First-principles data

When undoped MgGeP2 (sphalerite, F-43m) is measured, the band gap is 2.0 eV. Within HSE, Se incorporated on the Ge sublattice in chalcopyrite MgGeP2 (12.5% Se substitution) is found to have a calculated widest gap near the Fermi level of 0.756 eV and a calculated gap between filled and empty levels of 0.756 eV.
H8CdCuO4Cl4 in P-1 was studied in HSE (remark: doubtful), where its calculated widest gap near the Fermi level equals 3.327 eV.
In experiments on Al0.5In0.5P (alloy, F-43m), the smallest direct gap is 2.69 eV (film, 5 K). Within TASK, Pb substituting for In (site 3 of 3) in InAlP2 in Pm (1 in 6) is found to have a calculated widest gap near the Fermi level of 0.521 eV and a calculated gap between filled and empty levels of 0.000 eV.
In incorporated on the Ga sublattice (site 3 of 3) in AlGa3NP3 in Pmm2 (on 1 of 12 sublattice sites) was studied in HSE, where its calculated widest gap near the Fermi level equals 1.537 eV and its calculated gap between filled and empty levels equals 1.537 eV.
Within HSE, a neutral Se-on-Te antisite defect (site 1 of 3) in Pb6SSe2Te3 in P3m1 (36-atom simulation cell) (remark: doubtful: the cells may differ in a second way, such as a distortion that only some of them made, so their differences needn't come from the stated change) is found to have a calculated widest gap near the Fermi level of 0.970 eV and a calculated gap between filled and empty levels of 0.970 eV.
Within PBEsol+D3(BJ), S substituting for As (site 2 of 3) in Ga7P3As3Sb in Imm2 (1 in 6) is found to have a calculated widest gap near the Fermi level of 0.371 eV and a calculated gap between filled and empty levels of 0.000 eV.
In experiments on undoped Cu2ZnSiS4 (wurtz-stannite, Pmn21), the band gap is 2.97 eV (300 K, indirect). Cd substituting for Cu in Cu2ZnSiS4 in Pmn21 (1 in 8) was studied in HSE, where its calculated widest gap near the Fermi level equals 2.253 eV and its calculated gap between filled and empty levels equals 0.000 eV.
Fe incorporated on the Mo sublattice (10-fold site) in ordered W0.5Mo0.5STe in Pmm2 (on 1 of 4 sublattice sites) was studied in sX-LDA, where its calculated widest gap near the Fermi level equals 0.534 eV and its calculated gap between filled and empty levels equals 0.534 eV.
Within HSE, a neutral vacant O site (site 2 of 2) in InScO3 in R3 (40-atom simulation cell) is found to have a calculated widest gap near the Fermi level of 3.378 eV and a calculated gap between filled and empty levels of 3.378 eV.
Br incorporated on the Cl sublattice (site 2 of 2) in NiRb2Cl5 in I4mm (on 1 of 20 sublattice sites) was studied in GGA-PBEsol, where its calculated widest gap near the Fermi level equals 0.393 eV and its calculated gap between filled and empty levels equals 0.393 eV.
Within HSE, S incorporated on the As sublattice (site 1 of 4) in Al4CdAs4Se in R3m (on 1 of 16 sublattice sites) is found to have a calculated widest gap near the Fermi level of 1.916 eV and a calculated gap between filled and empty levels of 0.000 eV.
Within HSE, P incorporated on the O sublattice (2-fold site) in InSeO3F in P21/m (on 1 of 12 sublattice sites) is found to have a calculated widest gap near the Fermi level of 1.962 eV, a calculated gap between filled and empty levels of 1.962 eV, a net spin moment of the cell of 1 μB and a largest spin moment on one atom of 0.461 μB.
A neutral H interstitial in TaNbO5 in Cc (28-atom cell) was studied in HSE, where its calculated widest gap near the Fermi level equals 3.175 eV, its calculated gap between filled and empty levels equals 1.444 eV, its net spin moment of the cell equals 1 μB and its largest spin moment on one atom equals 0.418 μB.
Within GW (G0W0 from r²SCAN), a neutral He interstitial in IrK2F6 in P-3m1 (27-atom simulation cell) (remark: doubtful) is found to have a calculated widest gap near the Fermi level of 3.256 eV.
Neutral interstitial O in Na6OTe2 in P-3m1 (27-atom simulation cell) was studied in r²SCAN, where its calculated widest gap near the Fermi level equals 2.087 eV and its calculated gap between filled and empty levels equals 2.087 eV.
Within r²SCAN+D3(BJ), Lu substituting for La in LaY3O6 in R3 (1 in 4) is found to have a calculated widest gap near the Fermi level of 4.760 eV and a calculated gap between filled and empty levels of 4.760 eV.
Within HSE12, As incorporated on the Se sublattice in a sheet of Th2S2SeH2 (on 1 of 4 sublattice sites) is found to have a calculated widest gap near the Fermi level of 2.580 eV, a calculated gap between filled and empty levels of 0.905 eV, a net spin moment of the cell of 1 μB and a largest spin moment on one atom of 0.427 μB.
Within HSE, Hg2AsCl2 in C2/m is found to have a calculated widest gap near the Fermi level of 2.213 eV and a calculated gap between filled and empty levels of 2.213 eV.
Zn incorporated on the Li sublattice in LiSb3O8 in P21/c (on 1 of 4 sublattice sites) was studied in LDA, where its calculated widest gap near the Fermi level equals 0.765 eV and its calculated gap between filled and empty levels equals 0.000 eV.
Experimentally, Pb0.5Sr0.5TiO3 (alloy) has an optical gap of 3.55 eV (film). A neutral Pb vacancy in SrPbTi2O6 in C2/m (40-atom cell) was studied in HSE, where its calculated widest gap near the Fermi level equals 2.271 eV and its calculated gap between filled and empty levels equals 2.271 eV.
Within HSE, a neutral H interstitial in TiSc2SrO6 in Pmn21 (40-atom simulation cell) is found to have a calculated widest gap near the Fermi level of 2.705 eV, a calculated gap between filled and empty levels of 2.181 eV, a net spin moment of the cell of 1 μB and a largest spin moment on one atom of 0.708 μB.
As measured, GaP0.75As0.25 (alloy, F-43m) has a band gap of 2.12 eV (300 K, indirect, single-crystal epitaxial film, optical measurement). Within HSE, a neutral O interstitial in ordered GaP0.75As0.25 in Cc (32-atom simulation cell) is found to have a calculated widest gap near the Fermi level of 1.854 eV and a calculated gap between filled and empty levels of 1.854 eV.
Experiment gives HgS (F-43m) an optical gap of 0.54 eV (film, absorption edge from transmission and reflection). Zn substituting for Hg in beta-HgS in F-43m (1 in 16) was studied in HSE, where its calculated widest gap near the Fermi level equals 0.520 eV and its calculated gap between filled and empty levels equals 0.520 eV.
Au incorporated on the Pd sublattice in Pd2La2O5 in P42/m (on 1 of 8 sublattice sites) was studied in r²SCAN (remark: doubtful), where its calculated widest gap near the Fermi level equals 0.725 eV.
As measured, undoped RuGe (B20 cubic, P213) has a band gap of 0.15 eV (ceramic, electrical resistivity). Li incorporated on the Ru sublattice in B20 RuGe (12.5% Li substitution) was studied in HSE, where its calculated widest gap near the Fermi level equals 0.258 eV and its calculated gap between filled and empty levels equals 0.000 eV.
A neutral vacant Se site (site 4 of 4) in Sn4PbMgSe6 in P2/m (24-atom simulation cell) was studied in HSE12s, where its calculated widest gap near the Fermi level equals 0.260 eV and its calculated gap between filled and empty levels equals 0.260 eV.
Experiment gives undoped TiZnO3 (R-3) a band gap of 3.1 eV. Within RS-DDH, Mn incorporated on the Ti sublattice in LN-type TiZnO3 (on 1 of 8 sublattice sites) is found to have a calculated widest gap near the Fermi level of 3.664 eV, a calculated gap between filled and empty levels of 3.664 eV, a net spin moment of the cell of 3 μB and a largest spin moment on one atom of 2.702 μB.
Experimentally, TiSrO3 (perovskite, I4/mcm) has a band gap of 3.25 eV (single crystal, 8 K, time-gated photoluminescence). Lu incorporated on the Sr sublattice in antiferrodistortive TiSrO3 (on 1 of 8 sublattice sites) was studied in N12, where its calculated widest gap near the Fermi level equals 2.215 eV and its calculated gap between filled and empty levels equals 0.000 eV.
Measurements on undoped Lu2Si2O7 (C2/m) find an optical gap of 7.15 eV (10 K, exciton peak in synchrotron VUV luminescence excitation). Within HSE, Mn substituting for Lu in Lu2Si2O7 in C2/m (1 in 6) is found to have a calculated widest gap near the Fermi level of 3.114 eV, a calculated gap between filled and empty levels of 3.114 eV, a net spin moment of the cell of 4 μB and a largest spin moment on one atom of 3.580 μB.
Cl substituting for S in KScS2 in R-3m (1 in 14) was studied in vdW-DF, where its calculated widest gap near the Fermi level equals 2.007 eV and its calculated gap between filled and empty levels equals 0.000 eV.
Within HSE06+SOC, SnBaF6 in Fm-3m is found to have a calculated widest gap near the Fermi level of 8.117 eV and a calculated gap between filled and empty levels of 8.117 eV.
Within HSE, a neutral vacant Al site in ordered Ga0.5Al0.5P0.25As0.75 in Fmm2 (40-atom simulation cell) is found to have a calculated widest gap near the Fermi level of 1.568 eV and a calculated gap between filled and empty levels of 0.000 eV.